DFT results

compound & space group & system & theory & remark & result & experiment \\
\hline
SnSeTe & - & sheet & DFT (PBEsol) & - & mean nearest-neighbour distance 2.853 Å; thickness between the outermost atoms 4.047 Å; a 3.650 Å; average distance from the Sn site to its 6 nearest neighbors 2.933 Å & - \\
tetragonal Ga$_3$In$_2$Sb$_5$ & I$\bar{4}$m2, tetragonal & biaxial ε$_∥$ = +1.6%, (001) plane & DFT (PBEsol) & - & average volume per atom 31.3 A^3/atom & - \\
TiC & Fm-3m & on the lattice of HfC & rVV10 & - & bulk modulus B 87 GPa & unstrained TiC (rock-salt, Fm-3m): bulk modulus 242 GPa \\
sylvite (potassium chloride) & - & - & DFT (PBE) & without LO-TO splitting & highest phonon wavenumber at q = 0 (without LO–TO splitting) 125 cm-1 & highest zone-centre phonon 145.4 cm⁻¹ \\